Calculated properties

tetragonal Cd1 K1 P1 (No. 129); r2SCAN+rVV10; volume 25.3 Å³/atom
orthorhombic Ca1 La1 Na1 Te3 (No. 44); r²SCAN; volume 34.0 Å³/atom
rhombohedral I1 La1 S1 (No. 166); HSE06+D3; volume 33.3 Å³/atom
LaCoSn2 (Cmcm); GGA-PBEsol; volume 22.7 Å³/atom
monoclinic Ca1 Cl4 Hg1 (No. 14); r2SCAN+rVV10; volume 27.1 Å³/atom
hexagonal Rh6 Si4 U1 (No. 187); r²SCAN; volume 14.5 Å³/atom
orthorhombic Al1 Sn1 Y1 (No. 63); r²SCAN; volume 23.6 Å³/atom
Hf5Ni5Al3Sb2 (C2); r²SCAN; volume 17.8 Å³/atom
YAg2In (Fm-3m); r²SCAN; volume 21.0 Å³/atom; vs experiment: volume 20.66 Å³/atom (diffraction)
tetragonal Ca1 Fe2 Si2 (No. 139); GGA-PBEsol; volume 14.8 Å³/atom
tetragonal Cl5 Cs1 Sn2 (No. 140); r2SCAN+rVV10; volume 30.0 Å³/atom; vs experiment: volume 30.91 Å³/atom (diffraction)
trigonal H1 Ir1 Rh2 (No. 164); r²SCAN; volume 11.0 Å³/atom
NbO2 (I41/amd); r²SCAN; volume 11.8 Å³/atom; vs experiment: NbO2 (I41/a): volume 11.72 Å³/atom (diffraction)
HfTaCN (R3m); r²SCAN; volume 11.4 Å³/atom
trigonal Cu1 Se1 Sr2 (No. 156); r²SCAN; volume 31.2 Å³/atom
cubic Li2 Pb1 Rh1 (No. 216); r²SCAN; volume 16.1 Å³/atom